Calculated properties

At the PBE level, KFeSe₂ (space group #15) (-1.5% (001) biaxial strain) (remark: not the ground state) shows a net magnetic moment μ of 0.7 μ_B/atom. At the r2SCAN level, YInN₂ (space group #156) shows a mean atomic volume of 17 Å³ per atom. At the PBEsol level, Pb₃Ti₂SiO₉ (space group #123) shows a mean atomic volume of 11 Å³ per atom. At the rSCAN level, simple cubic arsenic (remark: doubtful) shows a density of states within about 0.2 eV of the Fermi energy of 0.400 states/eV per atom. At the MACE-MPA-0 (machine-learned potential) level, YSc₂In₂N₅ (space group #8) (-2% (001) biaxial strain) shows a mean atomic volume of 12 Å³ per atom. According to PBE, Fe3Si (space group Fm-3m) has a density of states within about 0.2 eV of the Fermi energy of 0.750 states/eV per atom, a mean carrier speed at the Fermi energy of 2.633 10⁵ m/s, a spin polarization near the Fermi level of -12.84 %, a modulus of rigidity (Hill average) of 95.35 GPa, a modulus of elasticity (Hill average) of 249.2 GPa and a C11 of 284.0 GPa. Experiment gives it a shear modulus of 88 GPa (experimental value quoted from Rausch and Kayser), a Young's modulus of 203.07 GPa and a C11 of 232 GPa (single crystal, 293 K, ultrasonic). According to HSE06, AgBiO₂ (space group #99) has a calculated electronic band gap of 0.8 eV. At the PBE+D3(BJ) level, tantalum ditelluride (space group #194) shows a density of states within about 0.2 eV of the Fermi energy of 0.922 states/eV per atom. According to PBE, ZrWMo₂Se₂Te₆ (space group #6) (P = 4 GPa) has a calculated electronic band gap of 0.0 eV. According to PBE, NbTiN₂ (space group #160) (at the lattice parameters of HfTiN₂) has a density of states within about 0.2 eV of the Fermi energy of 0.591 states/eV per atom and a mean carrier speed at the Fermi energy of 3.846 10⁵ m/s. According to PBE, HfMoN₂ (space group #187) has a ρλ perpendicular to the c-axis of 8.562 10⁻¹⁶ Ω m² and a product of resistivity and electron mean free path along the c direction of 11.87 10⁻¹⁶ Ω m². At the PBE level, ErZn₅ (space group #191) shows a net magnetic moment μ of 0.4 μ_B/atom. According to MACE-MPA-0 (machine-learned potential), Hf₂SnSiO₈ (space group #44) has a S-wave velocity of the polycrystalline material of 3.713 km s⁻¹ and a Debye temperature (elastic) of 547.1 K. At the LDA level, ordered In₀.₄Ga₀.₆N (space group #160) shows a hole eff. mass (directional harmonic avg.) of 0.213 mₑ. According to PBEsol, Pb2Cd3S4Se (space group Imm2) has a hole eff. mass (directional harmonic avg.) of 0.907 mₑ. According to PBEsol, Sr2ZnN2 (space group I4/mmm) has a mean atomic volume of 19 Å³ per atom. Experiment gives Sr2ZnN2 (I4/mmm) a volume of 19.24 Å³/atom (diffraction). At the LDA level, an atomically thin sheet of ordered TlCl₀.₅I₀.₅ (isotropic in-plane strain of +6%) shows a calculated electronic band gap of 2.1 eV. At the LDA level, trititanium aluminide (space group #225) shows a calculated density of 4.526 g/cm3, a mean NN distance of 2.729 Å, a length of lattice vector a of 6.302 Å and a ⟨d⟩ from the Ti site to its 8 NNs of 2.729 Å. In experiments on Ti3Al (P63/mmc), the density is 4.2 g/cm³. At the rVV10 level, Ni₈CO (space group #123) (ferromagnetic configuration) shows a net magnetic moment μ of 0.2 μ_B/atom. According to PBE+D3, LiAg₂Sn (space group #123) (remark: doubtful: it includes the strain energy of another functional's geometry) has a relative energy E_rel (reference: Fm3̄m ordering) of 41.42 meV per atom. According to PBEsol, TaOSe (space group #31) has a length of lattice vector a of 3.169 Å, a cell parameter along the b axis of 5.833 Å, a c-axis length of 5.374 Å, a calculated density of 9.224 g/cm3 and a mean NN distance of 2.129 Å. According to LDA, ordered LuIn₁.₅Al₁.₅ (space group #25) has a calculated electronic band gap of 0.0 eV. At the PBE level, TaMoC₂ (space group #12) (remark: doubtful) shows a density of states within about 0.4 eV of the Fermi energy of 0.436 states/eV per atom. At the PBEsol level, BAl₅N₅P (space group #156) shows a hole eff. mass (directional harmonic avg.) of 0.394 mₑ. At the r2SCAN level, V₃WO₈ (space group #65) shows a calculated density of 6.212 g/cm3, a mean NN distance of 1.924 Å, a length of lattice vector a of 6.475 Å, a cell parameter along the b axis of 6.567 Å, a c-axis length of 5.842 Å and a ⟨d⟩ from the V site to its 6 NNs of 1.969 Å. According to PBE+D3(BJ), SnPtS₂Se₂ (space group #10) has a mean atomic volume of 22 Å³ per atom. According to optB88-vdW, fluorite-type barium chloride (remark: doubtful: it includes the strain energy of another functional's geometry) has a ΔEf of -2.8 eV atom⁻¹. In experiments on BaCl2 (Pnma), the formation enthalpy is -858.6 kJ/mol. According to PET-MAD-S 1.6+D3(BJ) (machine-learned potential), ordered GeS₁.₇₅Se₀.₂₅ (space group #156) has a mean atomic volume of 20 Å³ per atom. According to vdW-DF-C09, TaRu2Al (space group P4/mmm) (remark: without LO-TO splitting) has a highest optical phonon frequency at Γ of 366 cm⁻¹. At the PBEsol level, ordered Pd₂Ge₀.₅Si₀.₅ (space group #12) shows a density of states within about 0.2 eV of the Fermi energy of 0.479 states/eV per atom. At the revPBE level, fluorite cerium(IV) oxide shows a lowest zone-centre optic mode frequency (negative when imaginary) of 242.4 cm⁻¹. At the Stillinger-Weber (force field) level, Cd2HgS2Se (space group P3m1) shows a mean atomic volume of 26 Å³ per atom.